DFT results

With r²SCAN, we obtain for ordered Hf0.125Ti0.875Si0.875Ge0.125 (Pm, monoclinic) a volume of 15.2 Å³/atom.
With CHGNet 0.3.0 (machine-learned potential), we obtain for ordered Mg0.5Cd0.5Co2O4 (F-43m, cubic) a volume of 10.5 Å³/atom.
Calculations on cubic F2Hg (at a pressure of 10 GPa) with GGA-PBEsol yield a lowest optical phonon at the zone centre (negative if imaginary) of 244.2 cm⁻¹.
Calculations on ordered In0.125Ga0.625Al0.25N (I-4m2, tetragonal) with GGA-PBEsol yield a hole mass (harmonic mean over directions) of 0.437 m_e.
With GGA-PBE, we obtain for CN2VZr2 (Immm, orthorhombic) a volume of 11.4 Å³/atom.
Calculations on Ca3WO6 (R-3) (at 8 GPa) with GGA-PBEsol yield a static permittivity of 12.2. When Ca3WO6 (P21/c) at ambient pressure is measured, the static permittivity is 15.3 (polycrystal, microwave dielectric measurement).
With HSE06@PBE, we obtain for BAl2N3 (Immm) a calculated smallest direct gap of 4.711 eV.
Calculations on alpha-quartz O2Si (P3221, trigonal) ([0001] axis strained uniaxially by +2.4%) with GGA-PBEsol yield a volume of 13.2 Å³/atom. In the lab, unstrained O2Si (P3121) shows a volume of 12.58 Å³/atom (diffraction).